{"compound": "Sc₄InAl", "space_group": "P6̄m2", "method": "TM", "formation energy [eV per atom]": -0.38}
{"compound": "zinc-blende InP", "space_group": "F-43m", "system": "-2% biaxial strain in the (110) plane", "method": "r2SCAN", "remark": "without LO-TO splitting", "highest zone-center phonon frequency [cm⁻¹]": 309, "lab value": "InP (F-43m): highest zone-centre phonon = 304 cm⁻¹ (at room temperature, by Raman scattering, on a single crystal)"}
{"compound": "AuCuInGaSe4", "space_group": "I-4", "method": "PET-OMat-S (machine-learned potential)", "shear modulus (Hill average) [GPa]": 19.51, "Young's modulus (Hill average) [GPa]": 52.38, "elastic constant C11 [GPa]": 72.38, "elastic constant C12 [GPa]": 48.21, "elastic constant C13 [GPa]": 47.03, "elastic constant C33 [GPa]": 69.89}
{"compound": "B3 BeSe", "system": "ε_biax = +1% in the (001) plane, all other strains zero", "method": "LDA", "energy relative to the unstrained cell [meV/atom]": 1.959, "mean in-plane stress, positive in tension [GPa]": 1.872}
{"compound": "Cu₂CdGeSSe₃", "space_group": "Cm", "method": "PBEsol+U", "hole mass (harmonic mean over directions) [m_e]": 0.182}
{"compound": "SrOs₂O₆", "space_group": "P3̄1m", "method": "SOGGA11", "elastic constant C44 [GPa]": 20.32, "highest zone-centre vibration of the computed cell [cm⁻¹]": 633.3, "Poisson's ratio (Hill average)": 0.327, "longitudinal speed of sound in a polycrystal [km/s]": 4.247, "transverse speed of sound in a polycrystal [km/s]": 2.151, "elastic Debye temperature [K]": 290.4}
{"compound": "InAl₄As₃Sb₂", "space_group": "Imm2", "method": "LAK", "hole mass (harmonic mean over directions) [m_e]": 0.246}
{"compound": "CaZn₃SeTe₃", "space_group": "R3m", "system": "under biaxial strain of +0.8% in the (0001) plane", "method": "PBEsol", "remark": "doubtful", "mean electronic relative permittivity": 7.535, "long-wavelength refractive index (mean over directions)": 2.745}
{"compound": "PtRh5", "space_group": "P-62m", "method": "r2SCAN", "density of states within about 0.2 eV of the Fermi level [states/eV per atom]": 1.774, "Drude plasma energy (mean over directions) [eV]": 7.616, "Drude plasma energy (in the basal plane) [eV]": 7.140, "Drude plasma energy (along c) [eV]": 8.488, "resistivity times mean free path, ρλ (mean over directions) [10⁻¹⁶ Ω m²]": 3.918, "resistivity times mean free path, ρλ (in the basal plane) [10⁻¹⁶ Ω m²]": 4.783}
{"compound": "Mg₂HgZnTe₄", "space_group": "Pmm2", "system": "under biaxial strain of +0.8% in the (100) plane", "method": "MN15-L", "theoretical band gap [eV]": 1.35}
{"compound": "SrCaPt₂Ga", "space_group": "Imm2", "system": "ε_biax = -1.5% in the (010) plane, all other strains zero", "method": "r²SCAN+SOC", "density of states within about 0.2 eV of the Fermi level [states/eV per atom]": 0.351}
{"compound": "BaIn2Te4", "space_group": "P4/nbm", "method": "PET-OMAD-S (machine-learned potential)", "shear modulus (Hill average) [GPa]": 11.60, "Young's modulus (Hill average) [GPa]": 29.53, "elastic constant C11 [GPa]": 35.01, "elastic constant C12 [GPa]": 14.10, "elastic constant C13 [GPa]": 12.62, "elastic constant C33 [GPa]": 47.32}
{"compound": "Cu₄Co₄Pt₂MnNi", "space_group": "I4/mmm", "method": "HSE06", "density of states within about 0.4 eV of the Fermi level [states/eV per atom]": 0.343, "spin polarisation near the Fermi level [%]": -30.99, "largest spin moment on one atom [μB]": 4.299}
{"compound": "LaYO₃", "space_group": "P2₁/m", "method": "r2SCAN", "density [g/cm³]": 4.897, "mean distance to the nearest neighbour [Å]": 2.213, "lattice constant a [Å]": 5.818, "lattice constant b [Å]": 3.965, "lattice constant c [Å]": 8.256, "β of the conventional cell [°]": 100.8}
{"compound": "SrPd₂SiP", "space_group": "I4mm", "method": "LDA (VWN)", "density of states within about 0.2 eV of the Fermi level [states/eV per atom]": 0.455}
{"compound": "Lu2Ti2O7", "space_group": "C2/m", "method": "r2SCAN", "mean electronic relative permittivity": 4.000, "long-wavelength refractive index (mean over directions)": 2.000}
{"compound": "InGa₂BSb₄", "space_group": "Pm", "method": "PBEsol", "remark": "without LO-TO splitting", "highest zone-center phonon frequency [cm⁻¹]": 484}
{"compound": "Nb₅MoCN₅", "space_group": "P3m1", "method": "PBEsol", "formation energy [eV per atom]": -1.03}
{"compound": "RbLiCl₂", "space_group": "P4/nmm", "system": "+1.6% uniaxial strain parallel to [001]", "method": "PBEsol", "static dielectric constant": 7.7}
{"compound": "KSbS₂", "space_group": "C2/c", "method": "r2SCAN", "lowest optical phonon at the zone centre (negative if imaginary) [cm⁻¹]": 50.44, "mean lattice thermal conductivity at 300 K [W/(m K)]": 1.396, "mean lattice thermal conductivity at 300 K with a single isotope of each element [W/(m K)]": 1.400, "lab value": "thermal conductivity = 1.58 W/(m K) (300 K)"}
{"compound": "HfTi₂S₆", "space_group": "P3̄1m", "system": "ε_biax = -1.5% in the (0001) plane, all other strains zero", "method": "B1WC", "theoretical band gap [eV]": 0.92}
{"compound": "AgBiOTe", "space_group": "P4/nmm", "method": "HISS+SOC", "volume [Å³ per atom]": 20.9}
{"compound": "CuAsTe", "space_group": "P-3m1", "method": "HSE06", "lowest optical phonon at the zone centre (negative if imaginary) [cm⁻¹]": 39.87}
{"compound": "CaLa₂Ga₃", "space_group": "P4/mmm", "system": "+2.4% uniaxial strain parallel to [001]", "method": "PBEsol", "volume [Å³ per atom]": 24.9}